According to r2SCANh, a phosphorus-for-gallium substitution (P_Ga) in GaAgTe₂ (I4̄2d) (substitution level 1/8) has a calculated widest band gap in the vicinity of the Fermi level of 1.044 eV and a calculated occupied-unoccupied gap of 1.044 eV. In experiments on undoped GaAgTe2 (I-42d), the band gap is 1.36 eV.
At the LDA level, Bi substituting for Si in Li4Ca2MgSi2N6 (C2/m) (1 in 4) shows a calculated widest band gap in the vicinity of the Fermi level of 1.302 eV and a calculated occupied-unoccupied gap of 0.189 eV.
At the HSE06 level, Cu₂Ag₂Ba₂SeS₃ (Cm) shows an average Se nearest-neighbor distance of 2.298 angstrom and an average S nearest-neighbor distance of 2.179 angstrom.
At the vdW-DF3-opt2 level, the V₃SiC(001) surface (Pnma) (slab thickness = 5.6 Å) (remark: doubtful: it includes the strain energy of another functional's geometry) shows a surface energy of 3.1 J m⁻².
According to HSE06, the (10-10) surface of Mg2RhSi (P63/mmc) (10.8 Å film) (remark: doubtful: it includes the strain energy of another functional's geometry) has a surface energy of 1.7 J m⁻².
At the RS-DDH level, a vanadium-for-zirconium substitution (site 2 of 2) in Zr₃Lu₄O₁₂ (P1̄) (substitution level 1/6) shows a calculated occupied-unoccupied gap of 3.750 eV, a net magnetic moment of the simulation cell (spin only) of 1 Bohr magnetons and a highest spin magnetic moment among all atomic sites of 0.839 Bohr magnetons.
According to HISS, NiPdCo₂ (P6̄m2) has a net spin moment of 1.3 Bohr magnetons per atom.
According to r2SCAN+rVV10, the Zr₂HfCa₃N₆(100) surface (C2/m) (slab thickness = 14.1 Å) has a surface energy of 1.3 J m⁻².